DFT results

cubic NdS (Fm-3m, cubic) was studied in r²SCAN, where its net moment equals 1.79 μB/atom.
tetragonal CoPtB₂ (I-4m2, tetragonal) was studied in LDA, where its energy of formation equals -0.19 eV/atom.
rhombohedral SrBaNI (R3m, rhombohedral) was studied in PBE, where its lowest optical phonon at the zone centre (negative if imaginary) equals 54.61 cm⁻¹.
Within PBE, calcite-type ScBO₃ is found to have a volume of 10.3 Å³/atom. When ScBO3 (R-3c) is measured, the volume is 9.93 Å³/atom (diffraction).